[HSE] HgZn₃S₃Se in R3m: theoretical min. direct gap = 2.086 eV
[r²SCAN] orthorhombic LaLuO₃, +2% uniaxial strain along [100], other dimensions held: theoretical min. direct gap = 4.628 eV [measured: unstrained LaLuO3 (perovskite, Pnma): optical gap = 5.6 eV]
[DD-r²SCANH] NaSrInF₆ in P312, on the lattice of NaSrGaF6: theoretical min. direct gap = 11.82 eV
[DD-PBE0] dehydroxylated pyrophyllite (Al₂Si₄O₁₁), +0.75% biaxial strain in the (001) plane: theoretical min. direct gap = 8.649 eV
[LDA] MgAl₂Se₄ in I4̄2m: theoretical min. direct gap = 2.096 eV
[HSE] NaIn3P2Te2 in P-4m2: theoretical min. direct gap = 1.235 eV
[PBE0] ScZnAlO4 in R3m, -3.6% uniaxial strain along [0001]: theoretical min. direct gap = 5.954 eV
[HSE] CuCdGaTe3 in Cm: theoretical min. direct gap = 0.946 eV
[optB88-vdW] yavapaiite-type BaHfP₂O₈, +1.5% uniaxial strain along [001]: theoretical min. direct gap = 5.112 eV
[GGA-PBEsol] MgGaAlO₄ in Imma: theoretical min. direct gap = 3.908 eV
[SCAN] AgGaSe₂ in R3̄m: theoretical min. direct gap = 0.578 eV [measured: AgGaSe2 (I-42d): band gap = 1.8 eV (powder, optical band gap)]
[AM05] BaPdO₃ in R3̄, on the lattice of CaPdO3: theoretical min. direct gap = 0.697 eV
[HSE] Sr₂ZnSbAs in Cmc2₁: theoretical min. direct gap = 1.391 eV
[LDA] TiSiC₂ in P4̄m2, +1% uniaxial strain along [001]: theoretical min. direct gap = 0.146 eV
[LDA] cubic CaZrF₆: theoretical min. direct gap = 7.104 eV
[HISS] Cu₂ZnSiSe₂Te₂ in Fmm2, -2% uniaxial strain along [001]: theoretical min. direct gap = 1.453 eV, E_strain = 1.558 meV/atom, uniaxial tensile stress (negative in compression) = -1.026 GPa
[AM05] antiperovskite Sr3NSb in Pm-3m, -1% biaxial strain in the (001) plane (remark: doubtful: the gap is so narrow that the bands may be crossed or inverted): theoretical min. direct gap = 0.080 eV [measured: Sr3NSb (Pm-3m): optical gap = 1.15 eV (at an unstated temperature, by diffuse reflectance, on a powder)]
[HISS] tetragonal AgInSe₂: theoretical min. direct gap = 1.307 eV [measured: band gap = 1.18 eV]
[HSE] InGa2AsSb2 in I-4m2: theoretical min. direct gap = 0.400 eV
[HSEsol] WMoTe₄ in R3m: theoretical min. direct gap = 1.308 eV
[HSE] MgHg₄STe₄ in Imm2, -3% uniaxial strain along [001]: theoretical min. direct gap = 0.366 eV, E_strain = 2.190 meV/atom, uniaxial tensile stress (negative in compression) = -0.693 GPa
[PBE0-1/3] SrCO₃ in R3m, +1.5% uniaxial strain along [0001]: theoretical min. direct gap = 7.994 eV, E_strain = 0.191 meV/atom, uniaxial tensile stress (negative in compression) = 0.683 GPa
[GGA-PBEsol] CsRbTe in P4/nmm, +1.5% biaxial strain in the (001) plane: theoretical min. direct gap = 1.885 eV
[GGA-PBEsol] Sn₃NO₄F₃ in R3: theoretical min. direct gap = 1.696 eV
[HSE] K2CaCd2Te4 in C2/m: theoretical min. direct gap = 2.094 eV, directionally averaged hole effective mass (harmonic mean) = 0.561 m_e
[DD-r²SCANH] NaKSeO₄ in I4̄: theoretical min. direct gap = 9.217 eV
[GGA-PBEsol] ScBiO3 in Cc, +3% biaxial strain in the (001) plane: theoretical min. direct gap = 2.827 eV
[r²SCAN+SOC] LaScTa₂O₈ in C2, -3% biaxial strain in the (100) plane, other dimensions held: theoretical min. direct gap = 4.316 eV
[optB88-vdW] NaCl-type CaSe: theoretical min. direct gap = 3.210 eV [measured: smallest direct gap = 4.9 eV]
[LDA] MgZnSe₂ in R3̄m, -3.6% biaxial strain in the (10-10) plane, other dimensions held: theoretical min. direct gap = 0.765 eV
[GGA-PBEsol] Cs₂LiScCl₆ in P3̄m1: theoretical min. direct gap = 3.906 eV
[r²SCAN+D3(BJ)] CdBeZn₂S₄ in P3m1, +4.5% shear strain between [1-100] and [0001]: theoretical min. direct gap = 2.323 eV